formula, space group, theory, average volume per atom [Å^3/atom], observed
ZrRu2Si2, I4/mmm, PBE, 15.7, -
trigonal Hg4ZrCl6, P-31m, r²SCAN+rVV10, 24.1, -
hexagonal ReAg3P2, P-6m2, PBEsol, 16.5, -
monoclinic Cs2SnH2F4, C2/m, r²SCAN+rVV10, 18.9, -
hexagonal CaWAs2, P63/mmc, r2SCAN, 20.1, -
L12 LaSn3, Pm-3m, r2SCAN, 27.7, volume 27.34 Å³/atom (diffraction)
monoclinic BeBrCl, C2/m, PBE+D3, 24.5, -
LaCl2, I4/mmm, r2SCAN, 26.3, -
cubic CaSn3, Pm-3m, r2SCAN, 26.6, volume 26.49 Å³/atom (diffraction)
hexagonal Cs2W3O9(TeO3), P63, r2SCAN, 16.3, "volume 16.03 Å³/atom (296 K, diffraction)"
cubic Mg2PtGa, Fm-3m, r2SCAN, 16.6, -
rhombohedral TlScSe2, R-3m, r²SCAN+rVV10, 25.6, -
orthorhombic LaSi2P6, Cmc21, r²SCAN+rVV10, 20.8, -
monoclinic Ba3WO3N2, Cc, r²SCAN+rVV10, 18.3, -
orthorhombic La3Zn, Cmcm, r2SCAN, 31.4, -
tetragonal LiCo2As2, I4/mmm, r2SCAN, 14.8, -